crystal	symmetry	case	lab value	functional	remark	theoretical E_g [eV]
Sc4AgZn(110) slab	P4/mmm, no. 123	9.2 Å film	-	DFT-LDA	-	0.0
WCr	Imma, no. 74	-	-	BLYP	-	0.0
Zr5Sc3Si	Fmm2, no. 42	-	-	GGA-PBEsol	-	0.0
Ti3W2Zn	P4/mmm	-	-	HSEsol	-	0.0
Ac4Ag4O4SeS3	I4mm	-	-	HSE	-	2.2
PbCdOCl2	P21/c	-	-	HSEsol	-	4.3
Ca2MnI6	P-31m	sheet, 2 layers	-	SOGGA	-	1.9
LaPtPdIn(11-20) slab	R3m, no. 160	4.6 Å film	-	HSE	-	0.0
wolframite-type MgMoO4	-	-	MgMoO4 (C2/m): band gap = 4.97 eV (single crystal, optical absorption edge)	DFT-LDA	-	2.6
Ba3TaN3	Cmcm, no. 63	-	-	SCAN0	-	1.8
Sc2InGa4AlAs8	Pm	-	-	M06-HF	-	5.7
Mg2Cd2Se3Te	R3m	(11-20) surface, 10.8 Å film	-	r²SCAN+D3(BJ)-ATM	-	2.0
TaW2Mo(010) slab	Imm2, no. 44	11.2 Å film	-	GGA-PBEsol	-	0.0
Ti3Ni3Ge2Si(10-10) slab	P-62m, no. 189	5.3 Å film	-	HSE12s	-	0.0
AlHfNbO6(100) slab	P4_2nm, no. 102	9.3 Å film	-	r²SCAN	-	3.0
Zr4N	Cmce	(110) surface, 11.1 Å film	-	HSE	-	0.0
HfSHBr	R3m, no. 160	atomically thin sheet, 2 layers	-	rev-vdW-DF2	-	0.9
CsCaMnCl6(100) slab	C2, no. 5	13.8 Å film	-	HSE	-	2.0
FrPbCO3F(11-20) slab	P-6m2, no. 187	13.5 Å film	-	HSE	doubtful: the cells may differ in a second way, such as a distortion that only some of them made, so their differences needn't come from the stated change	4.7
Cd3Zn2S3Te2(010) slab	Cm, no. 8	6.3 Å film	-	AM05	-	2.0
spinel ZnAl2Se4	-	-	ZnAl2Se4 (I-4): band gap = 3.52 eV (13 K, optical energy gap)	GW (G0W0@HSE06)	-	2.8
Zr6PdSe2	P-62m	-	-	HISS	-	0.0
KGeTe3(001) slab	P-1, no. 2	6.5 Å film	-	HSEsol+SOC	-	0.6
ZrWAg	P4/nmm	-	-	r²SCAN+SOC	-	0.0
NbWO4	I41md	(110) surface, 7.3 Å film	-	GGA-PBEsol	-	0.0
IrSbP(001) slab	P2_1/c, no. 14	11.5 Å film	-	r²SCAN	-	0.0
YS2	P21/c	(001) surface, 3.9 Å film	-	HSE	-	3.6
α-CsReO4(001) slab	-	11.0 Å film	-	HSE06@PBE	-	5.9
V2MoO6	P42/mnm	(100) surface, 7.0 Å film	-	r²SCAN	-	0.0
W5Mo4	C2/m, no. 12	-	-	r²SCAN	-	0.0
VMo2(001) slab	P2_1/m, no. 11	14.9 Å film	-	HSE	-	0.0
HgC4N2H4Br2(100) slab	C2/m, no. 12	17.9 Å film	-	GGA-PBEsol	-	1.9